DFT results

compound, space group, system, theory, remark, volume per atom [Å3/atom], experiment
Cd2SeTe, No. 129, -, vdW-DF3-opt1, -, 25.0, -
Mn4CoNi7Al4, No. 215, -, PBEsol, -, 11.6, -
CaInSn, No. 194, -, r2SCAN, -, 26.9, -
MoFeGa, No. 44, up-up-down spin configuration, PBEsol, -, 12.8, -
SrSbS4, No. 2, (001) in-plane biaxial strain of +3%, r2SCAN, -, 27.0, -
SrCu4Sn2, No. 140, (001) in-plane biaxial strain of +2.4%, PET-MAD-S 1.6 (machine-learned potential), -, 19.2, -
Sc4AuCu2Ga, R-3m, -, r²SCAN+SOC, -, 18.0, -
PtAgIr6, No. 123, -, r2SCAN, -, 14.6, -
HfZrTaSe6, No. 156, (0001) in-plane biaxial strain of -0.5%, r²SCAN+D3(BJ), -, 23.9, -
CaTaNO2, Imma, -, SevenNet-0 (machine-learned potential), -, 13.1, -
NbMnNi2, No. 139, spin-parallel state, PBEsol, -, 12.2, -
Ta2Nb3Au, Cmmm, -, HSE06, -, 17.7, -
PtSn4, No. 68, +1% strain applied along the [100] axis, PET-OMat-S (machine-learned potential), -, 24.9, unstrained PtSn4 (Ccce): volume 23.39 Å³/atom (diffraction)
hexagonal close-packed ruthenium metal, -, -1.5% strain applied along the [11-20] axis, OFR2, -, 13.3, unstrained Ru (P63/mmc): volume 13.55 Å³/atom (diffraction)
CsCdInCl6, No. 149, -, PET-MAD-S 1.6+D3(BJ) (machine-learned potential), -, 32.9, -
La4Ni3PtO10, No. 2, (001) in-plane biaxial strain of -1%, PBEsol, doubtful, 12.4, -
C6H2Br2N2O, P212121, -, rVV10, -, 13.8, "volume 13.87 Å³/atom (200 K, diffraction)"
chalcopyrite zinc silicon phosphide, -, (001) in-plane biaxial strain of -0.8%, r2SCAN, -, 18.7, -
Cd2Hg3S5, No. 160, -, BEEF-vdW, -, 27.4, -
Au4AgSn, No. 65, -, PBEsol, -, 18.0, -
Ta15Ru, No. 221, -, r2SCAN, -, 17.8, -
L12 TiCo3, Pm-3m, +1.6% uniaxial strain along [111], PBEsol, -, 11.3, unstrained TiCo3 (Pm-3m): volume 11.80 Å³/atom (diffraction)
Co4PdPt3, No. 187, -, EAM (force field), -, 12.8, -
barium selenide, No. 186, -, PET-OMat-S (machine-learned potential), -, 44.6, BaSe (Fm-3m): volume 35.94 Å³/atom (diffraction)